Computed values

compound  symmetry  system  observed  method  calculated energy band gap [eV]
W$_2$Se$_3$Te  P3m1, no. 156  -3% [11-20] uniaxial strain, lateral dimensions fixed  -  optB88-vdW  0.88
ReMnS$_4$  P-1, no. 2  -1.5% [001] uniaxial strain  -  PBE+D3(BJ)  0.69
orthorhombic SnGeTi2O8  No. 47  +0.8% uniaxial strain along [001]  -  MS2  1.77
Zn$_2$CdSe$_3$  P3m1, no. 156  -  -  GW (G0W0@LDA)  1.54
NiCoB$_2$  P2$_1$/m, no. 11  -0.8% [001] uniaxial strain  -  LDA  0.00
PdNiGeSi  Pmc21  +2% biaxial strain in the (001) plane, other dimensions held  -  PBE  0.00
germanium(IV) oxide  C222$_1$, no. 20  -  GeO2 (rutile, P42/mnm): band gap 4.6 eV (single crystal, spectroscopic ellipsometry)  PBE  3.12
SrBa$_3$Te$_4$  Pm-3m, no. 221  +2% [110] uniaxial strain  -  HSE06@PBE  2.14